DFT results

When GaAs0.5Sb0.5 (alloy, F-43m) is measured, the band gap is 0.81 eV. At the DFT-LDA level, Ga2SbAs (space group F-43m) shows a theoretical band gap of 0.00 eV.
At the PET-MAD-S 1.6 (machine-learned potential) level, ThCr2Si2-type BaRu2As2 (-2.25% biaxial strain in the (001) plane) shows an atomic volume of 21.0 Å³/atom.
According to PET-OMAD-S (machine-learned potential), rhombohedral AlGa3P3N (space group R3m) has an atomic volume of 17.6 Å³/atom.
In the lab, unstrained SrTiO3 (perovskite, Pm-3m) shows a smallest direct gap of 3.75 eV (ellipsometry). According to GW (G0W0 from LDA), cubic SrTiO3 (space group Pm-3m) (+1.2% uniaxial strain along [110]) has a theoretical minimum vertical band gap of 3.685 eV.
According to LAK, orthorhombic intermetallic FePtPdNi (space group Cmmm) has a total magnetic moment per atom of 1.16 Bohr magnetons per atom.
In experiments on Sn3N4 (γ, spinel, Fd-3m), the band gap is 1.6 eV (direct, approximate). At the HSE06@PBE level, cubic Sn3N4 (tin nitride) (space group I-43d) shows a theoretical band gap of 1.05 eV.
According to GGA-PBEsol, hexagonal HfSiC2 (space group P63mc) (+3% uniaxial strain along [11-20], other dimensions held) has a mean distance to the closest neighbouring atom of 1.953 Å, a shortest Si–X distance (X in the first shell) of 1.862 Å and a longest Si bond length in the first coordination shell of 2.043 Å.
Measurements on unstrained InP (zinc blende, F-43m) find a highest zone-centre phonon of 305 cm⁻¹ (single crystal, 300 K, Raman scattering). According to GFN1-xTB (tight binding), zinc-blende InP (space group F-43m) (+2% biaxial strain in the (001) plane, other dimensions held) (remark: without LO-TO splitting) has an ω_max(Γ) of 311 cm-1.
At the DFT-LDA level, trigonal WVS2Te2 (space group P3m1) (+4.5% biaxial strain in the (0001) plane, other dimensions held) (remark: doubtful: it includes the strain energy of another functional's geometry) shows an energy difference ΔE with respect to the unstrained lattice of 62.47 meV atom⁻¹.
According to SevenNet-0 (machine-learned potential), trigonal AuSbTe2 (space group P3m1) (remark: without LO-TO splitting) has an ω_max(Γ) of 124 cm-1.
At the MACE-MPA-0 (machine-learned potential) level, IrMoO5 (space group Amm2) (+2.4% biaxial strain in the (001) plane) shows an energy difference ΔE with respect to the unstrained lattice of 18.62 meV atom⁻¹ and a mean biaxial stress (tension positive) of 8.686 GPa.
At the SevenNet-l3i5+D3(BJ) (machine-learned potential) level, TiSiC2 (space group P63mc) shows a K0 of 166 GPa.
At the PW91 level, Sc2InAl2N5 (space group C2/m) (remark: doubtful) shows an orientationally averaged effective hole mass (harmonic average) of 0.714 m0.
At the WC level, monoclinic Ti2PdCoSi4 (titanium palladium cobalt silicide) (space group Pm) (at 3 GPa) shows a N(E) within ~0.2 eV of EF of 0.509 states/eV per atom.
According to r²SCAN, orthorhombic SnPbHf2O6 (tin lead hafnium oxide) (space group Amm2) (+2% biaxial strain in the (010) plane, other dimensions held) has an average electron effective mass of 0.37 m0.
According to GFN1-xTB (tight binding), W2Mo2S5Se3 (space group Pm) (-2.4% uniaxial strain along [100]) has an average electron effective mass of 1.00 m0.
At the GFN1-xTB (tight binding) level, SnGe5Si2 (space group P3m1) shows an atomic volume of 24.6 Å³/atom.
According to HSEsol, tetragonal LiSbSe2 (space group I41/amd) (+0.75% biaxial strain in the (100) plane) has a theoretical band gap of 0.00 eV.
At the GGA-PBE level, a sheet of Bi3SbSe6 (+2% uniaxial strain in its plane, at right angles to a shortest lattice vector, other dimensions held) shows an ionisation energy of 5.55 eV.
According to r²SCAN, monoclinic intermetallic Ru4Cu3Al3 (space group C2/m) has an atomic volume of 12.9 Å³/atom.
At the PET-OMat-S (machine-learned potential) level, cubic Mo4InSe8 (molybdenum indium selenide) (space group F-43m) (+3% uniaxial strain along [110]) shows an atomic volume of 22.0 Å³/atom.
At the PBE+D3(BJ) level, monoclinic SbB7N8 (space group Cm) (+1.5% uniaxial strain along [010]) (remark: doubtful: the k-mesh, or the interpolation on it, may be too coarse) shows an average lateral strain of -0.237 %.
Experiment gives Mg3P2 (cubic, Ia-3) a formation enthalpy of -466 kJ/mol, or -0.966 eV/atom. At the GGA-PBE level, trigonal Mg3P2 (magnesium phosphide) (space group P-3m1) shows a formation enthalpy of -0.58 eV atom⁻¹.
According to GGA-PBE, rhombohedral Al2AsSb (space group R3m) (remark: doubtful: it includes the strain energy of another functional's geometry) has a formation enthalpy of -0.29 eV atom⁻¹.